At the DFT-PBEsol level, TaVN2 (P-3m1) (remark: doubtful: it includes the strain energy of another functional's geometry) shows an E<sub>form</sub> of -1.2 eV atom⁻¹.
At the DFT-PBEsol level, MnCrP8 (C2) shows an E<sub>form</sub> of -0.4 eV atom⁻¹.
According to MACE-MPA-0 (machine-learned potential), Co<sub>3</sub>Ir<sub>3</sub>MoTi (No. 115) has an E<sub>form</sub> of -0.3 eV atom⁻¹.
At the DFT-r2SCAN level, Hg<sub>2</sub>Sb<sub>2</sub>Te<sub>5</sub> (No. 164) (P-3m1 ordering, 43% unlike pairs) (remark: doubtful: it includes the strain energy of another functional's geometry) shows an E<sub>form</sub> of -0.1 eV atom⁻¹.
According to SevenNet-l3i5 (machine-learned potential), alpha-N<sub>4</sub>Si<sub>3</sub> (No. 159) has an E<sub>form</sub> of -1.1 eV atom⁻¹. Experiment gives it a formation enthalpy of -828.9 kJ/mol (α).
According to r2SCAN+rVV10, GeO<sub>2</sub>Pb (No. 129) (remark: doubtful: it includes the strain energy of another functional's geometry) has an E<sub>form</sub> of -1.1 eV atom⁻¹.
At the optB88-vdW level, LuYO3 (P3m1) shows an E<sub>form</sub> of -3.9 eV atom⁻¹.
At the PET-OMat-S (machine-learned potential) level, Ge<sub>3</sub>PbSe<sub>4</sub> (No. 8) shows an E<sub>form</sub> of -0.3 eV atom⁻¹.
According to DFT (LDA), NbSe<sub>4</sub>Te<sub>4</sub>W<sub>3</sub> (No. 6) (remark: doubtful: it includes the strain energy of another functional's geometry) has an E<sub>form</sub> of -0.4 eV atom⁻¹.
At the DFT-r2SCAN level, P<sub>2</sub>Se<sub>5</sub> (No. 43) shows an E<sub>form</sub> of 0.1 eV atom⁻¹.
According to PET-MAD-S 1.6 (machine-learned potential), 51R-CSi has an E<sub>form</sub> of -0.3 eV atom⁻¹. In the lab, CSi (phase not stated) shows a formation enthalpy of -65.3 kJ/mol (298 K, marked uncertain).
According to DFT-r2SCAN, ordered KLi<sub>4</sub>Ta<sub>0.5</sub>Nb<sub>0.5</sub>O<sub>5</sub> (No. 1) (remark: doubtful: it includes the strain energy of another functional's geometry) has an E<sub>form</sub> of -2.5 eV atom⁻¹.
According to RPBE, CsICl2 (R-3m) (remark: doubtful: it relaxed to a cell whose proportions differ from the given one's by over 8%) has an E<sub>form</sub> of -1.1 eV atom⁻¹. When it is measured, the formation enthalpy is -511 kJ/mol (powder, reaction calorimetry with aqueous silver nitrate).
At the RPBE level, Ba<sub>3</sub>HfO<sub>9</sub>Pb<sub>2</sub> (No. 123) (remark: doubtful: it includes the strain energy of another functional's geometry) shows an E<sub>form</sub> of -2.0 eV atom⁻¹.
At the SevenNet-l3i5 (machine-learned potential) level, B<sub>6</sub>Lu (No. 221) shows an E<sub>form</sub> of -0.3 eV atom⁻¹.
According to PET-OMat-S (machine-learned potential), cubic PdSe<sub>2</sub> (initially in the pyrite phase) (remark: doubtful: it includes the strain energy of another functional's geometry) has an E<sub>form</sub> of -0.3 eV atom⁻¹.
According to DFT (LDA), Pb3P2As4Cl4 (P3m1) (remark: doubtful: it includes the strain energy of another functional's geometry) has an E<sub>form</sub> of -0.2 eV atom⁻¹.
According to WC, C<sub>2</sub>ISc<sub>3</sub> (No. 164) has an E<sub>form</sub> of -0.8 eV atom⁻¹.
According to DFT-PBEsol, Hf<sub>2</sub>O<sub>8</sub>SiZr (No. 25) has an E<sub>form</sub> of -3.1 eV atom⁻¹.
At the PBE+D3(BJ) level, I<sub>2</sub>InNbP<sub>2</sub> (No. 10) shows an E<sub>form</sub> of -0.1 eV atom⁻¹.
According to DFT-PBE, Mn2FeCoP2 (Pmc21) has an E<sub>form</sub> of -0.6 eV atom⁻¹.
At the DFT-PBE level, anti-K2NiF4-type Ca<sub>4</sub>OSb<sub>2</sub> shows an E<sub>form</sub> of -1.6 eV atom⁻¹.
At the DFT-r2SCAN level, AlInN<sub>3</sub>Sc (No. 44) (remark: doubtful: it includes the strain energy of another functional's geometry) shows an E<sub>form</sub> of -1.1 eV atom⁻¹.
At the DFT (LDA) level, an ultrathin sheet of BiPb<sub>3</sub>Sb<sub>5</sub>Te<sub>12</sub> (remark: doubtful: it includes the strain energy of another functional's geometry) shows an E<sub>form</sub> of -0.1 eV atom⁻¹.
At the RPBE level, ordered GaTe<sub>0.5</sub>S<sub>0.5</sub> (No. 166) (remark: doubtful: it includes the strain energy of another functional's geometry) shows an E<sub>form</sub> of -0.2 eV atom⁻¹.
According to DFT-PBEsol, AsMn<sub>2</sub>N (No. 187) (remark: doubtful) has an E<sub>form</sub> of -0.1 eV atom⁻¹.
At the PBE+rVV10L level, AlB<sub>2</sub>P<sub>3</sub> (No. 42) (remark: doubtful: it includes the strain energy of another functional's geometry) shows an E<sub>form</sub> of 0.1 eV atom⁻¹.
According to r2SCAN+rVV10, ReMo3S8 (Pmm2, no. 25) has an E<sub>form</sub> of -0.9 eV atom⁻¹.
According to rVV10, CdGe2Br6 (P-3m1) has an E<sub>form</sub> of -1.0 eV atom⁻¹.
At the DFT-PBE level, Al<sub>3</sub>In<sub>4</sub>P<sub>7</sub> (No. 160) shows an E<sub>form</sub> of -0.4 eV atom⁻¹.
According to DFT-PBE, C<sub>3</sub>Ta<sub>2</sub>Ti (No. 63) (remark: doubtful: it includes the strain energy of another functional's geometry) has an E<sub>form</sub> of -0.8 eV atom⁻¹.
According to PET-OMat-S (machine-learned potential), AlGaNSb (No. 160) has an E<sub>form</sub> of -0.1 eV atom⁻¹.